Computed values

Sn2GeSi in R-3m, Ga substituting for Ge, 25% Ga
functional: optB88-vdW
density of states within about 0.4 eV of the Fermi level: 0.186 states/eV per atom

H4AsF in P63mc
functional: PBE0@PBE
calculated widest gap near the Fermi level: 6.735 eV
calculated gap between filled and empty levels: 6.735 eV

HfTiN2 in P4/mmm, (110) surface, 10.9 Å film
functional: GGA-PBEsol
mean distance to the nearest neighbour: 2.132 Å
distance between the film's outermost nuclei: 8.850 Å
shortest distance between two atoms: 2.034 Å

Ga₆Te₂SSe₃, ultrathin sheet
functional: r2SCAN meta-GGA
remark: doubtful: it includes the strain energy of another functional's geometry
energy of mixing from Ga2TeSe and Ga2SSe as such sheets: -10.01 meV/atom

δ′-NbN in P63/mmc
functional: GGA-PBEsol
lattice constant a: 2.958 Å
lattice constant c: 5.504 Å
experimental value: a = 2.968, c = 5.535 Å (δ (NbN II), hexagonal, X-ray powder diffraction)

Ni2Ge in Pnma, (010) surface, 5.7 Å film
functional: GGA-PBEsol
mean distance to the nearest neighbour: 2.357 Å
distance between the film's outermost nuclei: 4.097 Å
shortest distance between two atoms: 2.329 Å

InGaSSe in No. 160, ultrathin sheet, layer count 3
functional: DFT-LDA
remark: doubtful
electron affinity: 4.2 eV

ordered Cd₀.₅Zn₀.₅O in No. 115, Zn_Cd⁰, 32-atom host supercell, chemical potentials taken from the elemental phases
functional: SevenNet-l3i5 (machine-learned potential)
formation energy: -0.8 eV

W3MoS8 in Pmm2, Se substituting for S (site 1 of 4), 1 in 16
functional: PBE+D3(BJ)
lattice constant a: 3.160 Å
lattice constant b: 12.19 Å
lattice constant c: 5.474 Å
mean distance from the doped site to its 3 nearest neighbours: 2.521 Å
change in volume per atom: 0.928 %

HfZrO4 in I41/a, (110) surface, 7.1 Å film
functional: HSE06@PBE
calculated band gap: 5.6 eV

B19 TiPt in No. 51, Zn_Pt, 1-in-16 replacement
functional: GGA-PBE
lattice constant a: 4.632 Å
lattice constant b: 2.774 Å
lattice constant c: 4.882 Å
mean distance from the doped site to its 12 nearest neighbours: 2.825 Å
change in volume per atom: -0.024 %

ordered W₀.₅Mo₀.₅S₂ in No. 51, ultrathin sheet, 1L nanosheet
functional: rVV10
calculated band gap: 1.8 eV
experimental value: W0.5Mo0.5S2 (alloy, P63/mmc): optical gap = 1.87 eV (1 layer, reflectance contrast at room temperature)

PbTiCl₆ in No. 146, ultrathin sheet, layer count 2
functional: PBE+D3(BJ)
cleavage energy: 0.2 J/m²

Pt2B in P63/mmc, (10-10) surface, 5.1 Å film
functional: MACE-MPA-0 (machine-learned potential)
surface energy: 1.0 J/m²

Na₂Li₄CdCl₈ in No. 139
functional: SevenNet-0+D3(BJ) (machine-learned potential)
volume: 20 Å³ per atom

CdSn₂O₃ in No. 12, (100) face, film 13.7 angstroms in thickness
functional: GGA-PBE
electron affinity: 2.9 eV

Ti8CN3 in C222
functional: GGA-PBEsol
density: 4.836 g/cm³
mean distance to the nearest neighbour: 2.043 Å
lattice constant a: 5.840 Å
lattice constant b: 8.795 Å
lattice constant c: 5.843 Å
mean distance from N to its 6 nearest neighbours: 2.058 Å

Zn₅HgS₆ in No. 6
functional: MACE-MPA-0+D3(BJ) (machine-learned potential)
formation energy: -0.7 eV per atom

K₂BiSbO₆ in No. 146
functional: GGA-PBE
mean electron effective mass: 0.52 electron masses

α-CuV2O6 in P-1, (100) surface, 10.0 Å film
functional: DFT-LDA
work function: 6.5 eV

BiSbTe₃ in No. 160, ultrathin sheet, 1L nanosheet
functional: DFT-LDA
ionization potential: 5.1 eV

L12 Fe₃Pt, Oᵢ⁰, Fe-rich environment, 32 atoms per supercell
functional: GGA-PBEsol
formation energy: -1.8 eV

2H-silicon carbide, Liᵢ⁰, supercell size: 36 atoms
functional: GGA-PBE
remark: doubtful
net spin moment of the cell: 0.406 μB
largest spin moment on one atom: 0.006 μB

MoSSe in No. 8, ultrathin sheet, layer count 5
functional: HSE06@PBE
remark: doubtful
electron affinity: 4.0 eV

SrHfRu₂Ge₂ in No. 31
functional: GGA-PBE
density of states within about 0.4 eV of the Fermi level: 0.599 states/eV per atom

ScCu₂InO₄ in No. 12
functional: GGA-PBEsol
elastic Debye temperature: 376.5 K

MgCdCr₄Se₈ in No. 216
functional: GGA-PBEsol
hole mass (harmonic mean over directions): 1.631 m_e
largest spin moment on one atom: 2.823 μB
energy of mixing from CdCr2Se4 and MgCr2Se4 in the Fd-3m structure: -0.173 meV/atom

AgInCl₄ in No. 12, ultrathin sheet, 1L nanosheet
functional: PBE+D3(BJ)
electron affinity: 4.5 eV

In₆AlAs₇ in No. 1, V_As⁰ (site 5 of 7), 28-atom host supercell, chemical potentials taken from the elemental phases
functional: GGA-PBE
remark: doubtful: it includes the strain energy of another functional's geometry
formation energy: 2.0 eV

NbWS₃Te in No. 156, Cuᵢ⁰, supercell size: 24 atoms
functional: DFT-LDA
net spin moment of the cell: 0.001 μB
largest spin moment on one atom: 0.000 μB

MnCoP in No. 62
functional: GGA-PBEsol
density of states within about 0.4 eV of the Fermi level: 0.540 states/eV per atom
spin polarisation near the Fermi level: -15.51 %
largest spin moment on one atom: 2.579 μB

NiCu4 in R-3m, (10-11) surface, 8.6 Å film
functional: MACE-MPA-0 (machine-learned potential)
surface energy: 1.7 J/m²